With HSEsol, we obtain for In4PN3 [P-43m] a computed energy gap of 0.00 eV.
With TASK, we obtain for Ga₂SrAs₂ [P2₁/c, #14] (-2% equibiaxial strain in (001)) (remark: doubtful: the k-points may have missed a band edge, or a crossing of bands) a computed energy gap of 1.95 eV.
With PBE0, we obtain for In4AlP4Sb [Cm] a computed energy gap of 1.40 eV.
With PBE0@PBE, we obtain for GeZrO₄ [P2₁/m, #11] a computed energy gap of 6.28 eV.
Measurements on TiBaO3 (P4mm) find a band gap of 3.2 eV. With GW (G0W0 from PBEsol), we obtain for tetragonal TiBaO₃ a computed energy gap of 3.45 eV.
With B3LYP, we obtain for ordered Ba₀.₅Sr₀.₅Zr₀.₅Ti₀.₅O₃ [F4̄3m, #216] (+2% equibiaxial strain in (001)) a computed energy gap of 4.08 eV.
Calculations on ordered Ga₀.₇₅Al₀.₂₅P [Amm2, #38] (at a pressure of 3 GPa) with HSE06@PBE yield a computed energy gap of 2.21 eV.
Experimentally, BAs (F-43m) has a band gap of 1.81 eV (cubic). Calculations on c-BAs with GW (G0W0 from PBE) yield a computed energy gap of 1.87 eV.
With HSE06@PBE, we obtain for ordered Ba₀.₅Sr₀.₅HfO₃ [P4/mmm, #123] ((001) in-plane biaxial strain of +1.5%, no out-of-plane cell relaxation) a computed energy gap of 5.36 eV.
With vdW-DF-C09, we obtain for TiNbHfN₃ [Imm2, #44] (at the lattice parameters of HfZrTiN₃) a computed energy gap of 0.00 eV.
With PBE+D3(BJ), we obtain for VHfS₄ [P6̄m2, #187] a computed energy gap of 0.00 eV.
With DFT-r2SCAN, we obtain for ordered Sn₀.₅Ge₀.₅Te [Pmn2₁, #31] a computed energy gap of 0.33 eV.